Computed values

| compound | symmetry | theory | remark | heat of formation [eV atom⁻¹] | experimental value |
|---|---|---|---|---|---|
| GaBiO4 | P3_121, trigonal | MACE-MPA-0 (machine-learned potential) | - | -1.2 | - |
| GeSi4C5 | P3m1, trigonal | MACE-MPA-0 (machine-learned potential) | - | -0.1 | - |
| NaBrF2 | R-3m | PBE+SOC | - | -1.7 | - |
| Ag9InSnSb | P4mm, tetragonal | DFT (r2SCAN) | doubtful: it includes the strain energy of another functional's geometry | 0.0 | - |
| YGa2N3 | Immm, orthorhombic | MACE-MPA-0 (machine-learned potential) | - | -0.5 | - |
| fluorite-type platinum dialuminide | Fm-3m, cubic | RPBE | - | -0.9 | formation enthalpy -252 kJ/mol (quoted from the de Boer and Pretorius compilations) |
| ThTiB4 | Cmmm | LAK | doubtful: it includes the strain energy of another functional's geometry | -0.7 | - |
| cubic hafnium(IV) oxide | - | DFT-LDA | - | -3.8 | HfO2 (phase not stated): formation enthalpy -1113.7 kJ/mol |
| LaGd3S6 | P3m1, trigonal | DFT (PBE) | - | -2.0 | - |
| LiNi6In3Sb3 | P-6m2, hexagonal | DFT (PBE) | doubtful: it includes the strain energy of another functional's geometry | -0.2 | - |
| Ta2CrSi6 | C222, orthorhombic | DFT (PBE) | - | -0.4 | - |
| NbWCN | Pmma, orthorhombic | SCAN | doubtful: it includes the strain energy of another functional's geometry | -0.5 | - |
| Ag6GaSb | Pmm2 | DFT-LDA | doubtful: it includes the strain energy of another functional's geometry | 0.0 | - |
| HfMo3N4 | P2/m, monoclinic | SevenNet-0 (machine-learned potential) | - | -0.7 | - |
| TaNbMn4 | F-43m, cubic | WC | doubtful: it includes the strain energy of another functional's geometry | -0.2 | - |
| MoSnS3Se | P3m1, trigonal | DFT-LDA | doubtful: it includes the strain energy of another functional's geometry | -0.5 | - |
| calcium subnitride (Ca2N) | R-3m, rhombohedral | MACE-MPA-0 (machine-learned potential) | doubtful: it includes the strain energy of another functional's geometry | -0.8 | - |
| LiC | Fm-3m | PET-OMat-S (machine-learned potential) | - | 1.9 | Li2C2 (orthorhombic, Immm): formation enthalpy -59.5 kJ/mol, or -0.154 eV/atom (298.15 K) |
| TiVS2Se2 | P2/m, monoclinic | PBE+D3(BJ) | - | -1.0 | - |
| zirconium disulphide (ZrS2) | P2_1/c, monoclinic | PET-MAD-S 1.6 (machine-learned potential) | - | -1.8 | ZrS2 (hexagonal, P-3m1): formation enthalpy -577.4 kJ/mol (298 K) |
| zinc tin trioxide (ZnSnO3) | R32, rhombohedral | DFT (PBEsol) | - | -1.6 | - |
| antifluorite dimagnesium stannide | Fm-3m, cubic | DFT (PBEsol) | - | -0.2 | formation enthalpy -80.6 kJ/mol |
| HfSi3O8 | P3, trigonal | RPBE | doubtful: it includes the strain energy of another functional's geometry | -2.6 | - |
| Y2PCl3 | P4/mmm | DFT-LDA | doubtful: it includes the strain energy of another functional's geometry | -1.9 | - |